| Crystal | Space group | Case | Theory | Result | experiment |
|---|---|---|---|---|---|
| Ru2HfP2 | I4/mmm | - | hybrid DFT (HSE06) | softest optical mode frequency at q = 0 (negative if unstable) 82.78 cm⁻¹ | - |
| Ag5Hf | P4/mmm | - | PET-OMat-S (machine-learned potential) | softest optical mode frequency at q = 0 (negative if unstable) 51.61 cm⁻¹ | - |
| CuAg2W | P4/mmm | - | PET-OMat-S (machine-learned potential) | softest optical mode frequency at q = 0 (negative if unstable) 85.47 cm⁻¹ | - |
| TiNbSn2As2 | P4mm | - | hybrid DFT (HSE06) | softest optical mode frequency at q = 0 (negative if unstable) 48.28 cm⁻¹ | - |
| Ni3IrLu2 | R-3m | - | DFT (r2SCAN) | softest optical mode frequency at q = 0 (negative if unstable) 88.77 cm⁻¹ | - |
| NiCu3In2 | P-3m1 | - | MACE-MPA-0 (machine-learned potential) | softest optical mode frequency at q = 0 (negative if unstable) 71.22 cm⁻¹ | - |
| potassium peroxodicarbonate | R-3c | - | hybrid DFT (HSE06) | softest optical mode frequency at q = 0 (negative if unstable) 64.43 cm⁻¹ | - |
| ordered Hg0.2Cd0.8S0.2Se0.8 | Imm2 | - | DFT-PBEsol | softest optical mode frequency at q = 0 (negative if unstable) 25.55 cm⁻¹; orientation-averaged phonon thermal conductivity at 300 K 2.203 W/(m K); mean κ_lat of the monoisotopic crystal at T = 300 K 2.225 W/(m K) | - |
| Be4ZrTi | Immm | +1% biaxial strain in the (001) plane, other dimensions held | DFT (r2SCAN) | softest optical mode frequency at q = 0 (negative if unstable) 85.22 cm⁻¹ | - |
| NaRbO | R-3m | - | PET-OMat-S (machine-learned potential) | softest optical mode frequency at q = 0 (negative if unstable) 57.73 cm⁻¹ | - |
| Zr4CN3 | R-3m | +3% shear strain between [0001] and [1-100] | DFT (r2SCAN) | softest optical mode frequency at q = 0 (negative if unstable) 116.2 cm⁻¹ | - |
| ScRhIn5 | P4/mmm | - | DFT-PBEsol | softest optical mode frequency at q = 0 (negative if unstable) 76.49 cm⁻¹; basal-plane ρe-ph at 300 K 13.57 μΩ cm; phonon-induced electrical resistivity in the c direction at 300 K 20.42 μΩ cm; electron-phonon coupling parameter 0.281; electronic mean free path at T = 300 K 11.51 nm | - |
| Cu2GeCl6 | R-3 | - | r²SCAN+D3(BJ) | softest optical mode frequency at q = 0 (negative if unstable) 50.99 cm⁻¹ | - |
| dilithium oxide | Pnma | +2.4% biaxial strain in the (001) plane | DFT (r2SCAN) | softest optical mode frequency at q = 0 (negative if unstable) 152.8 cm⁻¹; direction-averaged optical dielectric constant 2.876; isotropically averaged refractive index n(λ → ∞) 1.696 | unstrained Li2O (Fm-3m): electronic permittivity 2.68 (infrared reflectivity); unstrained Li2O (cubic, Fm-3m): refractive index 1.644 (at 589 nm, 298 K) |
| TiCo2Nb | Fm-3m | - | DFT (r2SCAN) | softest optical mode frequency at q = 0 (negative if unstable) 204.6 cm⁻¹ | - |
| In2RuFeSc2 | Amm2 | +1.2% uniaxial strain along [100] | DFT-PBEsol | softest optical mode frequency at q = 0 (negative if unstable) 108.7 cm⁻¹ | - |
| InScY2O | P4/mmm | - | DFT-PBEsol | softest optical mode frequency at q = 0 (negative if unstable) 110.8 cm⁻¹ | - |
| Ga3BP4 | P-4m2 | +2.25% biaxial strain in the (001) plane, other dimensions held | hybrid DFT (HSE06) | softest optical mode frequency at q = 0 (negative if unstable) 97.06 cm⁻¹ | - |
| ordered In0.5Al0.5Sb | P3m1 | -0.75% biaxial strain in the (0001) plane | DFT (r2SCAN) | softest optical mode frequency at q = 0 (negative if unstable) 40.04 cm⁻¹; orientation-averaged phonon thermal conductivity at 300 K 16.84 W/(m K); κ_lat ⊥ c at 300 K 18.41 W/(m K); lattice thermal conductivity parallel to c (300 K) 13.70 W/(m K); mean κ_lat of the monoisotopic crystal at T = 300 K 17.02 W/(m K) | - |
| Ir3BaB2 | P6/mmm | - | DFT-PBEsol | softest optical mode frequency at q = 0 (negative if unstable) 91.80 cm⁻¹ | - |
| RbF2 | I4/mmm | +2% uniaxial strain along [100] | DFT (r2SCAN) | softest optical mode frequency at q = 0 (negative if unstable) 92.05 cm⁻¹ | - |
| AlWO4 | C2/m | -2% biaxial strain in the (001) plane | DFT-PBEsol | softest optical mode frequency at q = 0 (negative if unstable) 153.7 cm⁻¹ | - |
| Ga3AlAs2Bi2 | P3m1 | - | DFT (r2SCAN) | softest optical mode frequency at q = 0 (negative if unstable) 26.96 cm⁻¹ | - |
| PbSiGe6 | I-4 | +1% biaxial strain in the (001) plane | DFT (r2SCAN) | softest optical mode frequency at q = 0 (negative if unstable) 64.40 cm⁻¹ | - |